First-principles data

MnCoNi6 [Pmm2] | PET-OMat-S (machine-learned potential) | bulk modulus: 155 GPa
AuKSeO$_6$ [P312, trigonal] | SevenNet-0 (machine-learned potential) | energy of formation: -0.56 eV per atom
Ir$_3$Mo$_7$ [P3m1, trigonal] | DFT-PBEsol | volume: 14.9 Å³ per atom
PbAsO$_3$ [Fm$\bar{3}$m, cubic] | MACE-MPA-0 (machine-learned potential) | volume: 13.2 Å³ per atom
MgZnO2 [Pm] | rigid-ion Morse (force field) | volume: 11.9 Å³ per atom
double perovskite WNiBa$_2$O$_6$ | DFT-PBEsol | largest spin moment on one atom: 1.582 μB [measured: ordered moment = 2.3 μB (perovskite, for Ni, neutron diffraction)]
HfIn$_2$MgO$_6$ [P$\bar{3}$m1, trigonal] | MACE-MPA-0 (machine-learned potential) | shear modulus (Hill average): 42.86 GPa | Young's modulus (Hill average): 117.4 GPa | elastic constant C11: 203.2 GPa | elastic constant C12: 115.9 GPa | elastic constant C13: 126.6 GPa | elastic constant C33: 201.2 GPa
Ta$_2$S$_5$ [Pmm2, orthorhombic] | DFT-PBE | energy of formation: -0.63 eV per atom
CdHgSTe [R3m], +3% biaxial strain in the (0001) plane, other dimensions held | DFT-PBE | energy relative to the unstrained cell: 14.29 meV/atom | mean in-plane stress, positive in tension: 2.265 GPa
ordered Hg$_{0.5}$Zn$_{0.5}$Br$_2$, ultrathin sheet, keeping the HgZnCl$_4$ lattice | DFT-HSE06 | ionization potential: 7.36 eV
InAlN2 [P4/mmm] | MACE-MPA-0 (machine-learned potential) | volume: 11.0 Å³ per atom
wurtzite InSb [P6$_3$mc, hexagonal] | DFT-PBEsol | lowest optical phonon at the zone centre (negative if imaginary): 26.41 cm⁻¹
AlBN$_2$ [P3m1, trigonal], -1.2% isotropic strain within the (0001) plane | HSE06@PBE | theoretical smallest direct gap: 6.642 eV
CaKCO$_3$F [P$\bar{6}$m2, hexagonal], -3.6% isotropic strain within the (0001) plane | DFT-PBEsol | theoretical smallest direct gap: 4.424 eV
MgGeO$_3$ [R32, rhombohedral], +0.8% isotropic strain within the (11$\bar{2}$0) plane | DFT-r2SCAN (remark: doubtful) | hole mass (harmonic mean over directions): 2.514 m_e
Ta$_2$ZrCaO$_8$ [C2, monoclinic], -1% isotropic strain within the (100) plane | DFT-PBEsol | hole mass (harmonic mean over directions): 1.957 m_e | energy relative to the unstrained cell: 2.799 meV/atom | mean in-plane stress, positive in tension: -3.600 GPa
NbTiCaBaO$_6$ [P4mm, tetragonal] | PET-MAD-S 1.6 (machine-learned potential) | volume: 12.7 Å³ per atom
HgS [P63mc], +1.5% biaxial strain in the (0001) plane | DFT-PBEsol | volume: 25.9 Å³ per atom [measured: unstrained HgS (F-43m): volume = 25.05 Å³/atom (diffraction)]
Ti$_2$ZrN$_3$ [Immm, orthorhombic] | DFT-PBE | density of states within about 0.2 eV of the Fermi level: 0.424 states/eV per atom
AlInScN$_3$ [P3m1, trigonal] | DFT (LDA) (remark: doubtful) | hole mass (harmonic mean over directions): 0.706 m_e
ordered Sc$_{0.5}$In$_{0.5}$N [R$\bar{3}$m, rhombohedral], +1.5% uniaxial strain parallel to [0001] | optB88-vdW (remark: doubtful) | mean electron mass: 0.70 electron masses
Cs2ClBr [R-3m] | DFT-PBEsol (remark: doubtful) | hole mass (harmonic mean over directions): 1.886 m_e
ordered Zr$_{0.25}$Ti$_{0.75}$O$_2$ [Cm, monoclinic], +1.6% isotropic strain within the (100) plane | r2SCAN+D3(BJ)-ATM | theoretical smallest direct gap: 3.402 eV
SnGeBi$_4$Te$_8$, ultrathin sheet, uniaxial strain of -1% in the sheet plane, transverse to the shortest primitive vector | DFT-PBEsol (remark: doubtful: the gap is so narrow that the bands may be inverted) | mean electron mass: 0.09 electron masses